Computed values

With rev-vdW-DF2, we obtain for LaI2 (space group I4/mmm) an atomic volume of 35.6 A^3/atom. As measured, LaI2 (I4/mmm) has a volume of 35.81 Å³/atom (diffraction). Calculations on Pb3Cu2O4 (space group Im-3m) with r2SCAN+U yield an atomic volume of 25.5 A^3/atom. With r²SCAN, we obtain for ScNbB4 (space group P6/mmm) an atomic volume of 9.5 A^3/atom. With r2SCAN+rVV10, we obtain for Ba2InSbSe5 (space group Cmc21) an atomic volume of 29.9 A^3/atom. In the lab, Ba2InSbSe5 (Cmc21) shows a volume of 29.56 Å³/atom (153 K, diffraction). Calculations on wurtzite AlP with r2SCAN+rVV10 yield an atomic volume of 20.5 A^3/atom. Calculations on YNb5C6 (space group C2/m) with GGA-PBEsol yield an atomic volume of 11.6 A^3/atom. Calculations on LiAl (space group Pmma) with r²SCAN yield an atomic volume of 16.1 A^3/atom. Calculations on RbCeCuSe3 (space group Cmcm) with r2SCAN+rVV10 yield an atomic volume of 27.5 A^3/atom.